{"formula": "Si2CN4", "sg": "Aea2, no. 41", "case": "-4.5% isotropic strain within the (010) plane", "xc": "GFN1-xTB (tight binding)", "direction-averaged hole mass m_h (harmonic mean) [m0]": 2.443, "strain energy [meV atom⁻¹]": 31.34, "mean biaxial stress (tension positive) [GPa]": -7.762}
{"formula": "CsMgBiBr6", "sg": "P-31c, no. 163", "xc": "DD-RSH-CAM", "computed bandgap energy [eV]": 5.63}
{"formula": "KLiNb2O6", "sg": "Amm2, no. 38", "xc": "HSE06 hybrid DFT", "computed E_g (direct) [eV]": 4.301}
{"formula": "In2Se3S2", "sg": "Cm, no. 8", "xc": "HSE06 hybrid DFT", "average distance from the In site to its 4 nearest neighbors [Å]": 2.555}
{"formula": "ordered CsTe0.75Se0.25", "sg": "Pm, no. 6", "xc": "Hartree-Fock", "E_onset (α = 10 μm⁻¹) [eV]": 7.841, "optical reflectance for 589 nm light [%]": 7.089, "real refractive index (589 nm)": 1.726, "imaginary part of the refractive index at 589 nm": 0.000, "real refractive index (193 nm)": 1.952, "imaginary part of the refractive index at 193 nm": 0.000}
{"formula": "W4CuAgGa2", "sg": "Pm", "case": "+3% biaxial strain in the (001) plane", "xc": "r2SCAN meta-GGA", "computed bandgap energy [eV]": 0.00}
{"formula": "Mg4Pd3Cd", "sg": "R-3m, no. 166", "xc": "DFT (PBEsol)", "electronic DOS in a window of about ±0.2 eV centered on the Fermi energy [states/eV per atom]": 0.358, "Voigt–Reuss–Hill shear modulus [GPa]": 29.71, "Hill-averaged Young's modulus [GPa]": 80.17, "C11 [GPa]": 151.9, "C12 [GPa]": 67.50, "C13 [GPa]": 49.25}
{"formula": "Cu3GeTe4", "sg": "I-42m, no. 121", "xc": "PET-OMat-S (machine-learned potential)", "average volume per atom [Å³ per atom]": 26.8}
{"formula": "Hf3Ga2", "sg": "P4/mbm, no. 127", "xc": "vdW-DF3-opt2", "computed bandgap energy [eV]": 0.00}
{"formula": "AlB2-type CrB2", "case": "+1% isotropic strain within the (0001) plane", "xc": "BLYP+SOC", "electronic DOS in a window of about ±0.2 eV centered on the Fermi energy [states/eV per atom]": 0.907, "largest on-site spin moment [μB]": 0.604, "maximum on-site orbital magnetic moment (absolute value) [μB]": 0.021, "experimental value": "unstrained CrB2 (hexagonal C32 (AlB2-type), P6/mmm): ordered moment 0.5 μB (single crystal, for Cr, neutron scattering)"}
{"formula": "C22H12N2O2S", "sg": "P-1", "case": "at 0.5 GPa", "xc": "PBEsol+D3(BJ)", "remark": "doubtful", "direction-averaged hole mass m_h (harmonic mean) [m0]": 6.059}
{"formula": "S", "sg": "C2221, no. 20", "xc": "PET-OMAD-S+D3(BJ) (machine-learned potential)", "bulk modulus [GPa]": 20, "experimental value": "S (Fddd): bulk modulus 7.61 GPa (298 K)"}
{"formula": "Mn2V2Se3S3", "sg": "Pm, no. 6", "xc": "r2SCAN meta-GGA", "ΔE_f [eV/atom]": -0.96}
{"formula": "MoSbF6", "sg": "P3, no. 143", "xc": "PET-OMat-S (machine-learned potential)", "remark": "not the ground state", "max. Γ phonon freq. (computed cell) [cm^-1]": 572.9, "E − E(R-3 ordering) [meV atom⁻¹]": -1.162}
{"formula": "TaWNb2Si4Sb4", "sg": "I4mm", "xc": "PET-OMat-S (machine-learned potential)", "remark": "without LO-TO splitting", "top zone-centre optical mode [cm^-1]": 386}
{"formula": "Nb4W2CoAl", "sg": "R-3m, no. 166", "xc": "MACE-MPA-0 (machine-learned potential)", "Voigt–Reuss–Hill shear modulus [GPa]": 59.58, "Hill-averaged Young's modulus [GPa]": 163.0, "C11 [GPa]": 297.8, "C12 [GPa]": 170.0, "C13 [GPa]": 155.1, "C33 [GPa]": 296.5}
{"formula": "MnPt2Pd8", "sg": "C2/m, no. 12", "case": "ISPIN = 1", "xc": "DFT (PBEsol)", "average volume per atom [Å³ per atom]": 14.3}
{"formula": "Zr4SiN5", "sg": "R-3m", "case": "at 4 GPa", "xc": "DFT (PBEsol)", "computed bandgap energy [eV]": 0.00}
{"formula": "GaAl6P7", "sg": "R3m, no. 160", "xc": "r2SCAN meta-GGA", "computed bandgap energy [eV]": 1.82}
{"formula": "ZrGeO4", "sg": "I41/amd", "xc": "DFT (PBEsol)", "remark": "without LO-TO splitting", "top zone-centre optical mode [cm^-1]": 882, "experimental value": "ZrGeO4 (I41/a): highest zone-centre phonon 802 cm⁻¹ (powder, Raman spectroscopy)"}
{"formula": "NbPt2Se6", "sg": "C2/m, no. 12", "xc": "r²SCAN+D3(BJ)", "ΔE_f [eV/atom]": -0.52}
{"formula": "Nb2Ni7", "sg": "C2/m, no. 12", "case": "+4.5% shear, axes [100] and [010]", "xc": "r2SCAN meta-GGA", "⟨d_NN⟩ [Å]": 2.364, "shortest Nb nearest-neighbour distance [Å]": 2.585, "d_max from Nb to its first coordination shell [Å]": 3.337}
{"formula": "HfZrSeO5", "sg": "Pm, no. 6", "case": "-0.5% [010] uniaxial strain", "xc": "rev-vdW-DF2", "strain energy [meV atom⁻¹]": 0.315, "uniaxial stress (+ tensile, − compressive) [GPa]": -1.367}
{"formula": "Nb2GeAs3", "sg": "P-4m2, no. 115", "xc": "WC", "electronic DOS in a window of about ±0.2 eV centered on the Fermi energy [states/eV per atom]": 0.285}